Computed values

## orthorhombic HfZrO4 (hafnium zirconium oxide) (Pmmn, No. 59), (010) surface, slab thickness = 3.6 Å
DFT-PBEsol results
EA: 2.52 eV

## wurtzite InSb (P63mc), (10-10) surface, 8.1 Å film
DFT-PBE results
EA: 3.90 eV
experiment: InSb (F-43m): electron affinity = 4.59 eV

## orthorhombic LiSi2N3 (110) (Cmc21, No. 36), slab thickness = 4.6 Å
HSE06@PBE results
EA: 1.56 eV

## α-LiGaO2 (R-3m), (11-20) surface, 8.7 Å film
WC results
EA: 3.31 eV

## tetragonal ZnO (zinc oxide) (P42/mnm, No. 136), (100) surface, slab thickness = 5.6 Å
DFT (LDA) results
EA: 4.23 eV
experiment: ZnO (P63mc): electron affinity = 4.35 eV (approximate)

## monoclinic Ge2BiSbTe5 (010) (Cm, No. 8), slab thickness = 9.2 Å
DFT-HSE06 results
remark: doubtful: differences from other cells or methods may come from unequal k-meshes, smearings or other settings
EA: 4.55 eV

## trigonal SnSi2 (tin silicide) (P3m1, No. 156), (11-20) surface, H-terminated 6.2 Å slab
r²SCAN+D3(BJ) results
EA: 3.23 eV

## rhombohedral WTe2 (tungsten telluride) (R3m, No. 160), nanosheet, 2L
DFT-PBE results
remark: doubtful
EA: 3.73 eV

## monoclinic SnSSe (P21/m, No. 11), nanosheet, 2L
PBE+D3(BJ) results
EA: 5.24 eV

## CaWO4 (I41/a), (001) surface, 8.6 Å film
DFT-PBE results
EA: 3.66 eV

## monoclinic HfZrSe4 (hafnium zirconium selenide) (C2/m, No. 12), nanosheet, layer count 1
optB88-vdW results
EA: 5.35 eV

## GaAs (gallium arsenide), (110) surface, slab thickness = 12.2 Å
DFT-PBE results
EA: 4.06 eV
experiment: electron affinity = 4.07 eV (single crystal, (110) face, photoelectric threshold minus gap)